Calculated properties

PBE0 predicts that SrAgPO4 [#82] has a calculated E_gap of 4.69 eV.

B3PW91 gives MgHfN2 [#166] a calculated E_gap of 2.66 eV.

HISS predicts that Sc2PdZn [#71] has a calculated E_gap of 0.00 eV.

HSEsol predicts that Re2MoS4Se2 [#187] has a calculated E_gap of 0.00 eV.

HSE06 predicts that Fe7Al2 [#164] (under 6 GPa) (remark: doubtful: the cell isn't fully relaxed) has a calculated E_gap of 0.00 eV.

r²SCAN0 gives GaAl2N3 [#156] (under 1.5 GPa) a calculated E_gap of 5.37 eV. Measurements on GaAl2N3 (alloy, P63mc) find a band gap of 4.87 eV (film, optical transmittance and reflectance).

HSE06 predicts that YBiO2S [P3m1] has a calculated E_gap of 3.34 eV.

PBEsol+DMFT gives Co4GaAl2Sn [#47] a calculated E_gap of 0.00 eV.

TM gives Hf2TaMo3 [#99] a calculated E_gap of 0.00 eV.

r²SCAN predicts that Be2Mg3Se5 [#160] has a calculated E_gap of 3.35 eV.

BLYP gives Bi4O7 [P-1] (+2% biaxial strain in the (001) plane, other dimensions held) a calculated E_gap of 1.27 eV. When unstrained Bi4O7 (P-1) is measured, the band gap is 1.82 eV (powder, UV-vis diffuse reflectance).

r²SCAN+SOC predicts that InAl4PSb4 [#160] (cell parameters taken from GaAl4PSb4) has a calculated E_gap of 0.00 eV.

r²SCANh+SOC predicts that In3Ga5P2As6 [#160] has a calculated E_gap of 0.70 eV.

rev-vdW-DF2 gives Hf4PtPd [#123] ([001] axis strained uniaxially by +2.4%) a calculated E_gap of 0.00 eV.

PBEsol gives FeRuB2 [#44] a calculated E_gap of 0.00 eV.

HSE06 gives In3AlP2As2 [P3m1] a calculated E_gap of 1.14 eV.

optB88-vdW predicts that K3AgCl4 [#65] (cell parameters taken from K3NaCl4) has a calculated E_gap of 3.03 eV.

HSE06 gives BaSr [P-6m2] a calculated E_gap of 0.00 eV.

vdW-DF-cx gives Cs2SrPb2Se4 [C2/m] a calculated E_gap of 1.12 eV.

r²SCAN+D3(BJ) predicts that InGeS3 [#12] ((001)-plane biaxial strain: -1%) has a calculated E_gap of 1.11 eV.

AK13 gives Cd2MgS2Te [#119] a calculated E_gap of 2.42 eV.

HSE06 predicts that CGe4Si [#156] has a calculated E_gap of 0.00 eV.

MS2 gives γ-MoC [#187] ((10-10)-plane biaxial strain: +3%) a calculated E_gap of 0.00 eV. Measurements on unstrained MoC (NaCl type, Fm-3m) find a band gap of 0 eV (a metal, no gap).

HSE06 predicts that antifluorite Mg2Si (+3% equibiaxial strain in (110), other strain components zero) has a calculated E_gap of 0.48 eV. In the lab, unstrained Mg2Si (cubic, Fm-3m) shows a band gap of 0.77 eV.

GW (G0W0@r²SCAN) gives Sb4Se4BrCl3 [#156] (-3.6% [1-100] uniaxial strain, lateral dimensions fixed) a calculated E_gap of 1.54 eV.

HSE06 gives Cu2CdSnS2Te2 [#42] a calculated E_gap of 0.62 eV.

HSE06 gives Hf2N2S [P-3m1] (+2.25% uniaxial strain along [0001], other dimensions held) a calculated E_gap of 1.45 eV.

HSE06 predicts that HgZn3SeTe3 [R3m] (at 3 GPa) has a calculated E_gap of 0.79 eV.

GW (G0W0@PBEsol) gives Cd4Se3S [#215] a calculated E_gap of 1.32 eV.

HSE06 gives Mg4Cu4As3P [#107] (remark: doubtful) a calculated E_gap of 0.27 eV.

r²SCAN predicts that LiCa4B3N6 [#229] has a calculated E_gap of 2.73 eV.

HSE06 predicts that FeB-type MnB [Pnma] has a calculated E_gap of 0.00 eV. Experimentally, MnB (Pnma) has a band gap of 0 eV (a metal, no gap).